Calculated properties

According to PBEsol, β-Sn3N4 (relaxed from P63) has a cell volume per atom of 16.6 A^3/atom. At the PBE level, PdPtSe2 (space group No. 164) shows a cell volume per atom of 19.2 A^3/atom. According to PBE+U, AgMnV2O6 (space group No. 63) has a cell volume per atom of 10.7 A^3/atom. At the PBE+U level, AgFeGeO4 (space group No. 180) shows a cell volume per atom of 16.9 A^3/atom. According to LDA+U, LiTiO2 (space group No. 123) has a cell volume per atom of 8.3 A^3/atom. At the MACE-MPA-0 (machine-learned potential) level, RbO (space group No. 189) shows a cell volume per atom of 22.6 A^3/atom. At the PBE level, rock-salt ZrC (space group Fm-3m) shows a cell volume per atom of 13.0 A^3/atom. When it is measured, the volume is 12.98 Å³/atom (298 K, diffraction). At the PBEsol level, SnGeSiCO8 (space group No. 44) shows a cell volume per atom of 11.8 A^3/atom. At the r²SCAN level, RhNbO4 (space group No. 109) shows a cell volume per atom of 11.2 A^3/atom. At the PET-OMat-S (machine-learned potential) level, Co3Pd3In2Sb2 (space group No. 25) shows a cell volume per atom of 17.6 A^3/atom. According to LDA, La2O3 (space group P-3m1) (-2.4% biaxial strain in the (10-10) plane) has a cell volume per atom of 15.2 A^3/atom. In the lab, unstrained La2O3 (Ia-3) shows a volume of 18.62 Å³/atom (diffraction). According to PET-OMat-S (machine-learned potential), Ti4Nb4Si5Ge3 (space group No. 6) (uniaxially strained by +1.5% along [100]) has a cell volume per atom of 16.1 A^3/atom.